Simulation summary

Task: estimate the DFT-PBE result for OsO4 in C2/c.
Answer: a-axis lattice constant 10.118 Å, unit-cell parameter b 5.056 Å, unit-cell parameter c 9.391 Å and lattice parameter β 116.21 degrees

Q: What does PBE0 give for orthorhombic BaI2?
A: The theoretical band gap is 5.10 eV.

Task: estimate the PBEsol, Reuss's bound, as under hydrostatic pressure result for NiSO4·H2O in C2/c.
Answer: bulk modulus B 64 GPa
Experiment gives it a bulk modulus of 60 GPa (monoclinic kieserite type (alpha), high-pressure crystallography).

Task: estimate the RPBE result for monoclinic Ga2O3.
Answer: formation energy per atom -1.66 eV atom⁻¹
Experimentally, it has a formation enthalpy of -1089 kJ/mol, or -2.257 eV/atom (298.15 K).

Q: What does HSEsol give for cubic TiCaO3 in Pm-3m?
A: The formation energy per atom is -3.32 eV atom⁻¹.
When TiCaO3 (Pnma) is measured, the formation enthalpy is -1660.6 kJ/mol, or -3.4422 eV/atom (298 K).

Task: estimate the vdW-DF3-opt2 result for NaCl-type CaSe (remark: without LO-TO splitting).
Answer: highest-frequency Γ mode without LO–TO splitting 184 cm⁻¹
Measurements on CaSe (Fm-3m) find a highest zone-centre phonon of 168 cm⁻¹ (single crystal, infrared reflection).

Q: What does rev-vdW-DF2 give for LaOBr in P4/nmm?
A: The a-axis lattice constant is 4.140 Å and the unit-cell parameter c is 7.421 Å.
In experiments on it, a = 4.147, c = 7.376 Å (PbFCl type, X-ray diffraction).

Task: estimate the r2SCAN+rVV10 result for La3Se4 in I-43d.
Answer: volume 26.5 Å^3/atom
In experiments on it, the volume is 26.45 Å³/atom (diffraction).

Q: What does hybrid DFT (HSE06) give for CuAlTe2 in I-42d (on the r2SCAN+rVV10 structure)?
A: The theoretical band gap is 2.27 eV.
In the lab, CuAlTe2 (I-42d) shows a band gap of 2.06 eV.

Q: What does PBE0 give for Heusler AlTiCo2?
A: The m_spin(Co) is 1.55 μ_B.
Experimentally, it has an ordered moment of 0.35 μB (for Co).

Task: estimate the PBE+D3 result for IrAs3 in Im-3.
Answer: polycrystalline shear modulus G 88.8 GPa, isotropic Young's modulus 220 GPa, Poisson coefficient ν in the isotropic approximation 0.240, elastic stiffness c11 271 GPa, elastic stiffness c12 75.9 GPa and elastic stiffness c13 75.9 GPa

Q: What does evGW0 give for bismoclite (BiOCl) (geometry from r2SCAN plus rVV10 nonlocal correlation)?
A: The theoretical smallest direct gap is 4.49 eV.
Experimentally, it has a smallest direct gap of 3.5 eV (298 K, optical absorption).

Task: estimate the optB88-vdW result for B4C in Cm.
Answer: bulk modulus B 237 GPa
Experiment gives B4C (R-3m) a bulk modulus of 248 GPa.

Task: estimate the HSEsol result for perovskite TiYO3 in Pnma.
Answer: elastic stiffness c33 304 GPa, elastic stiffness c44 75.1 GPa and elastic stiffness c66 99.5 GPa

Q: What does DFT-PBE give for powellite (MoCaO4)?
A: The elastic stiffness c33 is 110 GPa, the elastic stiffness c44 is 30.1 GPa and the elastic stiffness c66 is 36.9 GPa.
When it is measured, the C33 is 126.5 GPa (tetragonal, single crystal, 298 K), the C44 is 36.8 GPa (powellite, single crystal, 298 K) and the C66 is 46.1 GPa (single crystal, 293 K).

Task: estimate the RPBE result for Mn3O4 in I41/amd (remark: in its own antiferromagnetic order).
Answer: magnetization M 0.00 μB/atom
In the lab, it shows a saturation moment per atom of 0.264 μB (body-centred tetragonal, 0 K).